DFT results

tetragonal Ti2O2Te in I4/mmm; r2SCAN+U; shear elastic modulus 51 GPa; Young's modulus E 130 GPa
Sr2CeO4 in Pbam; r2SCAN; shear elastic modulus 50 GPa; Young's modulus E 129 GPa
trigonal In5ON4 in P-3m1; r2SCAN; shear elastic modulus 43 GPa; Young's modulus E 115 GPa
BaSr3O4 in R-3; r2SCAN; shear elastic modulus 52 GPa; Young's modulus E 130 GPa
orthorhombic ordered Ge0.5Si0.5N in Pna2_1; r2SCAN; shear elastic modulus 81 GPa; Young's modulus E 206 GPa
Ca4CoHf5Ti5TaO28 in P1; r2SCAN+rVV10; shear elastic modulus 101 GPa; Young's modulus E 258 GPa
ErCo2B2C in I4/mmm; r2SCAN; shear elastic modulus 88 GPa; Young's modulus E 228 GPa
rhombohedral W4AlLiSi7N16 in R3m; r2SCAN; shear elastic modulus 73 GPa; Young's modulus E 184 GPa
rhombohedral Sb2TeSe2 in R3m; r2SCAN+rVV10; shear elastic modulus 21 GPa; Young's modulus E 52 GPa
cubic GaOs2Sc in Fm-3m; r2SCAN; shear elastic modulus 74 GPa; Young's modulus E 199 GPa
A15 W3Si in Pm-3n; r2SCAN; shear elastic modulus 153 GPa; Young's modulus E 392 GPa
hexagonal MoSi2 in P6_222; r2SCAN; shear elastic modulus 183 GPa; Young's modulus E 430 GPa [observed: MoSi2 (I4/mmm): Young's modulus 440 GPa (at room temperature); MoSi2 (tetragonal, I4/mmm): shear modulus 166.5 GPa (about 96% dense, 6.041 g/cc)]